| Crystal | Symmetry | Case | Functional | Remark | Result | experiment |
|---|---|---|---|---|---|---|
| GaAl4P5 | I-4m2 | keeping the GaAl4As5 lattice | MACE-MPA-0 (machine-learned potential) | - | bulk modulus 55 GPa | - |
| Mn3Ge | P63/mmc | +0.8% uniaxial strain along [1-100] | GGA-PBEsol | - | lattice constant a 5.111 Å; lattice constant c 4.101 Å; density 8.549 g/cm³; mean distance to the nearest neighbour 2.474 Å; shortest distance from Mn to its first shell of neighbours 2.446 Å; longest distance from Mn to its first shell of neighbours 2.641 Å | unstrained Mn3Ge (hexagonal DO19, P63/mmc): a = 5.36, c = 4.32 Å |
| calcium carbide | I4/mmm | +4.5% isotropic strain within the (001) plane | mBJ | - | calculated smallest direct gap 3.376 eV | - |
| Ba3SnBr2 | Immm | - | r²SCAN | - | density 4.575 g/cm³; mean distance to the nearest neighbour 3.420 Å; lattice constant a 5.035 Å; lattice constant b 6.870 Å; lattice constant c 14.49 Å; mean distance from the Sn site to its 6 nearest neighbours 3.413 Å | - |
| Zr2Cr2CN3 | Imm2 | - | GGA-PBEsol | - | density of states within about 0.2 eV of the Fermi level 0.469 states/eV per atom; spin polarisation near the Fermi level -20.79 %; largest spin moment on one atom 0.542 μB | - |
| MgCu2SiSe4 | Pmn21 | +4.5% biaxial strain in the (010) plane | MACE-MPA-0 (machine-learned potential) | - | volume 23.6 Å³ per atom | unstrained MgCu2SiSe4 (Pmn21): volume 21.98 Å³/atom (293 K, diffraction) |
| K2SF2Cl4 | I4/mmm | keeping the K2SeF2Cl4 lattice | GGA-PBEsol | - | electron effective mass 0.82 electron masses | - |
| double perovskite Ba2CdWO6 | Fm-3m | - | HSE06+BSE | - | binding energy of the lowest direct exciton 1.248 eV; energy of the lowest bright exciton 3.892 eV; refractive index at 589 nm with excitons 2.184 | - |
| Ta5Os | Cmmm | - | MACE-MPA-0 (machine-learned potential) | - | formation energy -0.20 eV per atom | - |
| Ru3Ni2Co2 | R-3m | - | GGA-PBEsol | - | magnetic moment 0.62 μB per atom | - |
| Tl2PbBr4 | C2/m | - | HSE | - | formation energy -1.01 eV per atom | - |
| Ti2TeSe | P-6m2 | - | r²SCAN | - | formation energy -0.93 eV per atom | - |
| Nb7Ru | Im-3m | uniaxial strain ε = +1.5% along [001] | GFN1-xTB (tight binding) | - | volume 18.2 Å³ per atom | - |
| ScPd6Te | P4/mmm | - | optB88-vdW | - | density of states within about 0.2 eV of the Fermi level 0.656 states/eV per atom | - |
| NiAu3In | I4mm | at a pressure of 5 GPa | GGA-PBEsol | - | density of states within about 0.2 eV of the Fermi level 0.499 states/eV per atom | - |
| La2RuTiO6 | P4/mmm | - | r²SCAN | - | volume 12.3 Å³ per atom | - |
| Sn5S2Se2Te | R3m | - | HSE | - | calculated smallest direct gap 0.330 eV | - |
| Cu4SiGeTe6 | Cm | -2.4% isotropic strain within the (100) plane | MACE-MPA-0 (machine-learned potential) | - | energy relative to the unstrained cell 8.512 meV/atom; mean in-plane stress, positive in tension -2.122 GPa | - |
| Sc6FeSe2 | P-62m | - | SevenNet-0 (machine-learned potential) | without LO-TO splitting | highest zone-center phonon 249 cm⁻¹ | - |
| Y4Ag3Hg | P4/mmm | - | GGA-PBEsol | - | calculated band gap 0.00 eV | - |
| BaSr3Mg4Bi4S2 | Amm2 | - | GGA-PBEsol | - | formation energy -0.98 eV per atom | - |
| TaSn3SSe7 | P3m1 | -0.5% isotropic strain within the (0001) plane | LDA | - | density of states within about 0.4 eV of the Fermi level 0.222 states/eV per atom | - |
| Na2CdBr4 | Cmmm | - | r²SCAN | - | formation energy -1.60 eV per atom | - |
| TlCrIO6 | C2 | ↑↑↓ | GGA-PBEsol | - | magnetic moment 0.07 μB per atom | - |
| SrPd2GeP | I4mm | - | MS0 | - | calculated band gap 0.00 eV | - |
| carbon diselenide | P4_2/mnm | under +2.25% shear between [110] and [001] | LAK | doubtful | hole mass (harmonic mean over directions) 0.935 m_e | - |
| Ge5SnS5Se | P3m1 | at a pressure of 4.5 GPa | HSE | - | calculated band gap 0.00 eV | - |
| Ga2SeS | Cm | -3% strain along [100], no Poisson relaxation | rev-vdW-DF2 | doubtful: it relaxed to a cell whose proportions differ from the given one's by over 8% | energy relative to the unstrained cell 8.087 meV/atom; uniaxial stress, positive in tension -3.573 GPa | - |
| L21 MnCo2Ge | - | (111) plane strained biaxially by +2%, remaining dimensions unchanged | GGA-PBEsol | - | density of states within about 0.2 eV of the Fermi level 0.339 states/eV per atom; mean Fermi velocity 4.839 10⁵ m/s; spin polarisation near the Fermi level 95.20 %; largest spin moment on one atom 3.030 μB; energy relative to the unstrained cell 14.48 meV/atom; mean in-plane stress, positive in tension 9.713 GPa | unstrained MnCo2Ge (L21, Fm-3m): ordered moment 3.6 μB (for Mn) |
| YSi3 | Cmcm | at a pressure of 2 GPa | r²SCAN+SOC | - | volume 18.6 Å³ per atom | - |
| C2H12B2N2 | P2_1/c | at a pressure of 6 GPa | HSE06+D3 | - | calculated band gap 7.59 eV | - |
| MgTlAlTe4 | I-4 | keeping the MgInAlTe4 lattice | GGA-PBEsol | - | elastic constant C33 41.11 GPa; elastic constant C44 20.24 GPa; Poisson's ratio (Hill average) 0.278; longitudinal speed of sound in a polycrystal 2.931 km/s; transverse speed of sound in a polycrystal 1.625 km/s; elastic Debye temperature 168.5 K | - |